First-principles data

Pb4SiGe3 (space group R3m) by DFT-LDA → electronic DOS in a window of about ±0.2 eV centered on the Fermi energy 0.377 states/eV per atom
Fe2Ga (space group I4/mcm) by SOGGA → electronic DOS in a window of about ±0.2 eV centered on the Fermi energy 0.694 states/eV per atom, spin polarization near E_F -45.66 %, largest single-site spin moment (m_max) 2.344 μ_B
LiAl3 (space group Cmmm), on the lattice of ZnAl3 by HSE → electronic DOS in a window of about ±0.2 eV centered on the Fermi energy 0.358 states/eV per atom, ⟨v_F⟩ 10.81 10⁵ m/s
antiperovskite Sc3InN, -3.6% strain along the [110] axis, no transverse cell relaxation by OFR2 → electronic DOS in a window of about ±0.2 eV centered on the Fermi energy 0.453 states/eV per atom, strain-induced change in total energy 18.12 meV atom⁻¹, axial stress under uniaxial loading (tensile positive) -9.481 GPa
ZrSnS2Te2 (space group P3m1) by HISS → electronic DOS in a window of about ±0.2 eV centered on the Fermi energy 0.153 states/eV per atom
VWIrCu (space group Pmmm) by WC → electronic DOS in a window of about ±0.2 eV centered on the Fermi energy 0.631 states/eV per atom, ⟨v_F⟩ 4.311 10⁵ m/s
MnGe (manganese monogermanide) (space group P6/mmm), at the lattice parameters of MnSn by HSE → electronic DOS in a window of about ±0.2 eV centered on the Fermi energy 0.341 states/eV per atom, spin polarization near E_F 4.09 %, largest single-site spin moment (m_max) 4.425 μ_B; vs measured: unstrained MnGe (B20, P213): ordered moment = 1.81 μB (for Mn, neutron powder diffraction)
NiCu4 (space group I4/m), (001)-plane biaxial strain: +1.2% by r2SCAN+rVV10 → electronic DOS in a window of about ±0.2 eV centered on the Fermi energy 0.408 states/eV per atom, strain-induced change in total energy 1.486 meV atom⁻¹, ⟨σ_∥⟩ (tension positive) 1.728 GPa
NbMo4Si (space group Amm2) by r2SCAN+SOC → electronic DOS in a window of about ±0.2 eV centered on the Fermi energy 0.782 states/eV per atom
Ir5Pt (space group P4/mmm) by r²SCAN → electronic DOS in a window of about ±0.2 eV centered on the Fermi energy 0.977 states/eV per atom, orientationally averaged unscreened plasma frequency 8.535 eV, ab-plane unscreened plasma frequency 8.936 eV, c-axis Drude plasma frequency 7.670 eV, directionally averaged resistivity–mean free path product 4.505 10⁻¹⁶ Ω m², in-plane ρλ product 4.061 10⁻¹⁶ Ω m²
Pd (space group Fm-3m) by DFT-LDA → electronic DOS in a window of about ±0.2 eV centered on the Fermi energy 2.138 states/eV per atom, ⟨v_F⟩ 3.092 10⁵ m/s, polycrystalline shear modulus in the Voigt-Reuss-Hill approximation 61.91 GPa, E_Hill 170.3 GPa, elastic stiffness coefficient c11 274.3 GPa, elastic stiffness coefficient c12 204.8 GPa; vs measured: shear modulus = 44 GPa (fcc), Young's modulus = 113 GPa (291 K), C11 = 227 GPa (fcc, 300 K), C12 = 176.04 GPa (single crystal, 300 K)
SnGe5C2 (space group R3m) by GFN1-xTB (tight binding) → electronic DOS in a window of about ±0.2 eV centered on the Fermi energy 0.120 states/eV per atom, polycrystalline shear modulus in the Voigt-Reuss-Hill approximation 28.88 GPa, E_Hill 75.26 GPa, elastic stiffness coefficient c11 101.2 GPa, elastic stiffness coefficient c12 46.66 GPa, elastic stiffness coefficient c13 34.97 GPa